Calculated properties

intermetallic MgCo$_4$Ga$_3$ (P4/mmm)
functional: DFT (r2SCAN)
N(E) within ~0.2 eV of E$_F$: 0.286 states/eV per atom

γ-N$_4$Si$_3$ (Fd-3m), uniaxial [110] strain of +1.6%
functional: mTASK
calculated bandgap energy: 4.84 eV
experiment: unstrained N4Si3 (Fd-3m): band gap 4.85 eV (powder, soft X-ray emission and absorption)

intermetallic Au$_8$InSn$_2$ (C2/m), biaxially strained by -1.5% in the (001) plane
functional: DFT (PBEsol)
N(E) within ~0.4 eV of E$_F$: 0.338 states/eV per atom
strain energy per atom: 1.322 meV per atom
average in-plane stress (tensile positive): -0.551 GPa

Ba2SOCl2 (C2), on the lattice of Ca2SOCl2
functional: DFT-LDA
calculated E$_g$^dir: 2.278 eV

neptunium fluoride (NpF$_3$) (P6$_3$/m)
functional: DFT (r2SCAN)
mean atomic volume: 16.0 A^3/atom

cerium palladium arsenide (CePdAs$_2$) (P4/nmm)
functional: PET-OMat-S (machine-learned potential)
mean atomic volume: 20.2 A^3/atom

Al$_2$Mg$_3$N$_8$P$_2$Zn (P1)
functional: DFT (PBEsol)
formation energy per atom: -1.02 eV per atom

yttrium tin telluride (Y$_4$SnTe$_4$) (C2/m), biaxially strained by -1.5% in the (100) plane
functional: DFT (PBEsol)
mean atomic volume: 30.6 A^3/atom

Hf$_3$N$_4$Nb$_3$O$_6$ (Amm2)
functional: MS-B86bl
remark: doubtful: it includes the strain energy of another functional's geometry
formation energy per atom: -2.08 eV per atom

C$_{18}$H$_{14}$O$_2$S$_2$ (P-1)
functional: MGGAC
average electron effective mass: 1.26 mₑ

C4H8N2O2Se (P-1)
functional: rVV10
remark: doubtful
direction-averaged hole mass m$_h$ (harmonic mean): 3.338 mₑ

Mg$_4$SSe$_6$Sn$_4$Te (Cm)
functional: MACE-MPA-0 (machine-learned potential)
formation energy per atom: -0.78 eV per atom

lithium magnesium tin telluride (Li$_2$MgSnTe$_4$) (I-4)
functional: LDA+SOC
calculated E$_g$^dir: 0.983 eV

CaFO (C2/m)
functional: PBEsol+D3(BJ)-ATM
remark: without LO-TO splitting
highest phonon wavenumber at q = 0 (without LO–TO splitting): 907 cm^-1

SrZnF4 (I41/a), +1% biaxial strain in the (100) plane
functional: DFT (r2SCAN)
50th-percentile optical transition energy: 14.25 eV
strain energy per atom: 0.335 meV per atom
average in-plane stress (tensile positive): 0.723 GPa

titanium tantalum aluminum nitride (Ti$_3$TaAl$_2$N$_2$) (P-3m1), -1.5% strain along [11-20], no Poisson relaxation
functional: DFT (r2SCAN)
N(E) within ~0.4 eV of E$_F$: 0.359 states/eV per atom
strain energy per atom: 3.514 meV per atom
uniaxial stress σ (positive in tension): -5.507 GPa

In4AsSb3 (Pc)
functional: DFT (r2SCAN)
mass density: 5.574 g/cm3
avg. NN distance r$_{NN}$: 2.742 angstrom
unit cell dimension a: 7.890 angstrom
b-axis lattice constant: 9.134 angstrom
lattice parameter c: 7.880 angstrom
β (conventional cell): 109.3 °

Br$_2$GeH$_2$ (C2/m)
functional: r2SCAN+rVV10
mass density: 3.283 g/cm3
avg. NN distance r$_{NN}$: 1.984 angstrom
unit cell dimension a: 6.898 angstrom
b-axis lattice constant: 3.985 angstrom
β (conventional cell): 104.9 °
⟨d$_{NN}$⟩ (Br site, 4-fold coordination): 2.901 angstrom

AsCdI (P2$_1$/m)
functional: rVV10
shortest Cd–neighbor distance in the first coordination shell: 2.693 angstrom
largest Cd–ligand distance in the first coordination shell: 2.847 angstrom

bcc Fe (Im-3m), -2.4% uniaxial strain along [111], other dimensions held
functional: EAM (force field)
strain energy per atom: 7.030 meV per atom
uniaxial stress σ (positive in tension): -8.083 GPa

As$_4$Co$_4$SeTe$_3$ (R3)
functional: hybrid DFT (HSE06)
remark: doubtful: two programs disagree under PBEsol
average electron effective mass: 1.24 mₑ

A-La$_2$O$_3$, shear strain of +3.6% between the [11-20] and [1-100] directions
functional: hybrid DFT (HSE06)
calculated E$_g$^dir: 5.444 eV
strain energy per atom: 2.921 meV per atom
tangential stress: 1.578 GPa
experiment: La2O3 (C-form, Ia-3): optical gap 5.6 eV (film, onset of strong absorption, UV absorption edge)

intermetallic GaMnIr$_2$ (P4/mmm)
functional: PBEsol+DMFT
highest long-lived on-site d-electron moment in the paramagnetic (PM) phase: 3.546 μB
maximum instantaneous local moment of a d shell: 3.714 μB

Ba2CoCrO5 (Ima2)
functional: DFT (r2SCAN)
highest spin moment of any atom: 2.520 μB